Simulation summary

formula & space group & system & experiment & functional & remark & result \\
\hline
AsGaIn$_{2}$Sb$_{2}$ & #119 & (100) face, 8.8 Å slab & - & r2SCAN+D3(BJ) & doubtful: it includes the strain energy of another functional's geometry & surface energy 0.61 J/m² \\
zircon LuO$_{4}$V & - & copper-for-vanadium substitution, 1 of 6 replaced & undoped LuO4V (I41/amd): band gap = 3.76 eV (optical absorption) & SG4 & - & calculated widest gap near the Fermi level 2.098 eV; calculated gap between filled and empty levels 0.173 eV \\
CoPt$_{3}$Sc$_{2}$Si$_{4}$ & #115 & arsenic-for-silicon substitution (site 3 of 3), 1 of 16 replaced & - & PET-MAD-S 1.6 (machine-learned potential) & - & substitution energy 0.52 eV \\
ClHOTh & #166 & neutral oxygen vacancy, 32-atom simulation cell & - & r2SCAN+D3(BJ) & - & calculated widest gap near the Fermi level 2.979 eV; calculated gap between filled and empty levels 0.844 eV \\
AgBr$_{6}$Fr$_{2}$Lu & #139 & sulfur-for-bromine substitution, 1 of 18 replaced & - & r2SCAN & - & lattice constant a 7.961 Å; lattice constant c 11.07 Å; mean distance from the doped site to its 2 nearest neighbours 2.538 Å; change in volume per atom -0.569 % \\
Nb$_{5}$Si$_{3}$ & #69 & gold-for-niobium substitution (11-fold site), 1 of 20 replaced & - & r2SCAN & - & lattice constant a 9.330 Å; lattice constant b 9.326 Å; lattice constant c 11.88 Å; mean distance from the doped site to its 11 nearest neighbours 2.910 Å; change in volume per atom 0.313 % \\
InPdZr$_{6}$ & #200 & - & - & MS-PBEl & - & density of states within about 0.4 eV of the Fermi level 1.051 states/eV per atom \\
BrCl$_{2}$RbSr & #127 & - & - & PET-MAD-S 1.6 (machine-learned potential) & - & volume 35.6 Å³ per atom \\
Hf2TaSe6 & - & sheet & - & rMS-RPBEl & doubtful & density of states within about 0.4 eV of the Fermi level 0.376 states/eV per atom \\
As$_{4}$Ca$_{3}$Cu$_{2}$Ni$_{2}$ & #164 & hafnium-for-calcium substitution (next to 6 As and 6 Cu), 1 of 9 replaced & - & r2SCAN & - & lattice constant a 4.028 Å; lattice constant c 14.51 Å; mean distance from the doped site to its 12 nearest neighbours 2.990 Å; change in volume per atom -2.413 % \\
Cd$_{4}$S$_{3}$Te & #115 & neutral sulfur vacancy (site 1 of 2), 32-atom simulation cell & - & r2SCAN & - & mean outward shift of the defect site's first shell of neighbours -0.236 Å; largest shift of a host atom 0.707 Å \\
AsK & #19 & (001) face, 17.3 Å slab & - & r2SCAN+D3(BJ) & - & electron affinity 0.80 eV \\
Ga5AlAs4Sb2 & Pmm2 & - & - & HSE06 & - & lattice constant a 4.132 Å; lattice constant b 4.133 Å; lattice constant c 17.49 Å \\
As$_{4}$Mg$_{2}$SiSn & #82 & (100) face, 12.0 Å slab & - & HISS & - & electron affinity 3.66 eV \\
Cu$_{3}$SbTe$_{4}$ & #121 & zinc-for-copper substitution (site 2 of 2), 1 of 12 replaced & - & MS1 & - & density of states within about 0.4 eV of the Fermi level 0.364 states/eV per atom \\
In3AlAs4 & P-4m2 & - & - & LDA & - & calculated gap between filled and empty levels 0.097 eV \\
Bi$_{2}$MgO$_{6}$ & #136 & cobalt-for-bismuth substitution, 1 of 8 replaced & - & PBEsol+U & doubtful: the moment doesn't fit the electron count, so bands are partly filled on this k-mesh & net spin moment of the cell 2.734 μB; largest spin moment on one atom 1.825 μB \\
ScZr2In3 & Cmmm & - & - & HSE12+SOC & - & calculated band gap 0.00 eV \\
NbRh3 & Pm-3m & - & - & vdW-DF3-opt1 & - & calculated band gap 0.00 eV \\
AgNa$_{2}$P & #63 & neutral hydrogen interstitial, 32-atom host supercell, chemical potentials taken from the elemental phases & - & AM05 & doubtful: it includes the strain energy of another functional's geometry & defect formation energy 0.74 eV \\
K2VBr6 & Fm-3m & - & - & PBEsol & - & elastic constant C44 9.56 GPa; largest spin moment on one atom 1.065 μB; Poisson's ratio (Hill average) 0.328; longitudinal speed of sound in a polycrystal 2.486 km/s; transverse speed of sound in a polycrystal 1.258 km/s; elastic Debye temperature 136.4 K \\
As$_{2}$BeMgP$_{2}$Si$_{2}$ & #5 & - & - & HSE06 & - & energy of formation -0.36 eV per atom \\
NbS$_{6}$Sn$_{2}$ & #12 & - & - & r2SCAN+D3(BJ) & - & lattice constant a 13.28 Å; lattice constant b 3.554 Å; lattice constant c 8.718 Å; density 4.335 g/cm³; mean distance to the nearest neighbour 2.507 Å; β of the conventional cell 103.3 ° \\
Ag$_{2}$Sn & #12 & arsenic-for-tin substitution, 1 of 12 replaced & - & mBEEF & - & density of states within about 0.4 eV of the Fermi level 0.311 states/eV per atom \\
AlAs$_{3}$Ga$_{2}$ & #9 & (010) face, 6.9 Å slab & - & PBEsol & - & calculated band gap 1.25 eV \\
Rb3CoH6 & Fm-3m & (110) surface, 8.9 Å film & - & HISS+SOC & - & ionization potential 5.04 eV \\
MgS$_{2}$Zn & #8 & - & - & HSE06 & - & calculated band gap 3.79 eV \\
CsI4 & P21/c & (001) surface, 5.1 Å film & - & PBEsol & - & calculated band gap 1.87 eV \\
HfS$_{6}$Zr$_{2}$ & #148 & 2D form, 1 layer thick & - & r2SCAN+D3(BJ) & - & ionization potential 6.76 eV \\
RuZr & #63 & - & - & rVV10 & - & density of states within about 0.4 eV of the Fermi level 0.601 states/eV per atom \\
Ag2HgSiSe3Te & Cm & - & - & r2SCAN & - & volume 27.1 Å³ per atom \\
stannite CdCu$_{2}$S$_{4}$Sn & #121 & silicon-for-sulfur substitution, 1 of 16 replaced & - & r2SCAN+D3(BJ)-ATM & - & substitution energy 3.00 eV \\